- C54 titanium disilicide (Fddd), uniaxial strain ε = -2.4% along [100]: TM atomic volume 14 Å3/atom; vs measured: unstrained TiSi2 (Fddd): volume = 14.14 Å³/atom (diffraction)
- CsYZnSe3 (Cmcm): PET-OMAD-S (machine-learned potential) atomic volume 29 Å3/atom; vs measured: volume = 29.82 Å³/atom (153 K, diffraction)